DFT results

r2SCAN+D3(BJ) predicts that SrSnP in P4/nmm has an average DOS within approximately ±0.2 eV of the Fermi level of 0.262 states/eV per atom.
WC predicts that rock salt SrSe in Fm3̄m, No. 225 (uniaxial strain ∥ [001]: +1.5%) has an orientationally averaged effective hole mass (harmonic average) of 0.406 m_e.
GGA-PBE gives NbIrCo₂ in P4/mmm, No. 123 a ΔEf of -0.31 eV per atom.
GGA-PBEsol gives Ni₂AgGe in Fm3̄m, No. 225 a density of 9.720 g/cm3, a mean distance to the closest neighbouring atom of 2.547 Å, a unit cell dimension a of 5.882 Å and a mean Ge-site bond distance (CN = 8) of 2.547 Å.
LAK predicts that tetragonal HfH₂ has a mean atomic volume of 8.8 Å3/atom. In the lab, it shows a volume of 8.77 Å³/atom (diffraction).
PW91 gives Pt₂Al₃ in P3̄m1, No. 164 ((0001) plane strained biaxially by -3%) an average DOS within approximately ±0.2 eV of the Fermi level of 0.178 states/eV per atom, an energy difference ΔE with respect to the unstrained lattice of 24.93 meV per atom and an average in-plane stress (σxx + σyy)/2 (tensile > 0) of -8.491 GPa.
GGA-PBEsol gives cubic antiperovskite K₃AuO ((001) plane strained biaxially by -0.5%) a mean atomic volume of 27.8 Å3/atom. Experiment gives unstrained K3AuO (Pm-3m) a volume of 28.78 Å³/atom (diffraction).
TPSS predicts that InP (uniaxial strain ∥ [110]: -1.2%) has an average electron effective mass of 0.05 m_e. Measurements on unstrained InP (zincblende, F-43m) find an electron mass of 0.077 m_e (300 K).